* triclinic K₂O₄Pb₃ [P1]: r²SCAN net magnetic moment μ 0.00 μB per atom
* rhombohedral Ba₃F₃N [R-3], (0001) surface plane: r2SCAN+rVV10 valence band maximum below the vacuum level 2.45 eV
* tetragonal BaN₂ [I4/mmm]: r2SCAN+rVV10 volume per atom 18.3 Å³/atom [experimental value: BaN2 (C2/c): volume = 18.37 Å³/atom (295 K, diffraction)]
* UVO3(AsO4)(SeO4) [P-1], (001) surface: r2SCAN+D4 surface energy σ 0.17 J/m^2